First-principles data

In experiments on YAlO3 (P63/mmc), the volume is 12.34 Å³/atom (diffraction). According to HISS, orthorhombic yttrium monoaluminate has a volume of 10.0 Å3/atom.
According to r2SCAN+rVV10, TaFe4Pd (space group F-43m) has a volume of 12.9 Å3/atom.
According to r2SCAN+rVV10, Cu2MnSiSe4 (space group I-42m) has a volume of 21.4 Å3/atom.
At the rVV10 level, SnTeS4 (space group P2/m) shows a volume of 24.4 Å3/atom.
At the DFT-HSE06 level, TiNbCr4 (space group F-43m) shows a volume of 13.2 Å3/atom.
According to Stillinger-Weber (force field), Cd2ZnTe3 (space group P3m1) (ε_biax = +1% in the (0001) plane) has a volume of 32.3 Å3/atom.
Experiment gives RbYS2 (R-3m) a volume of 26.95 Å³/atom (302 K, diffraction). According to rSCAN, RbYS2 (space group R3m) has a volume of 27.4 Å3/atom.
According to DFT-PBEsol, Cu2ZnSiSSe3 (space group Cm) has a volume of 19.9 Å3/atom.